Computed values

| Compound | Symmetry | Theory | Remark | Result | lab value |
|---|---|---|---|---|---|
| InGaSb2 | P3m1 | PBEsol0 | - | theoretical direct band gap 0.700 eV | Ga0.5In0.5Sb (alloy, F-43m): band gap = 0.34 eV |
| AlCNSi | P3m1 | MS2 | - | mean atomic volume 10 A^3/atom | - |
| monoclinic Cu2SiS3 | Cc | B3LYP | - | theoretical electronic band gap 2.8 eV | band gap = 2.56 eV (powder) |
| LiCdAs | P63mc | HSE06 hybrid DFT | - | theoretical direct band gap 0.444 eV | - |
| Au3Hf2Pd | P4mm | GGA-PBEsol | without LO-TO splitting | maximum zone-center phonon frequency (no LO-TO splitting) 168 cm⁻¹ | - |
| BeCdO2 | P-4m2 | r²SCAN+D3(BJ) | - | ε(0) 11 | - |
| Al7Cu | P4/mmm | r2SCAN meta-GGA | - | room-temperature resistivity 4 μΩ-cm | - |
| Ag3Al3Ti2 | Pm | r2SCAN meta-GGA | doubtful: the cells may differ in a second way, such as a distortion that only some of them made, so their differences needn't come from the stated change | average nearest-neighbor distance 2.694 Å; average nearest-neighbor distance around Ag (CN = 12) 2.886 Å; average nearest-neighbor distance around Al (CN = 12) 2.885 Å | - |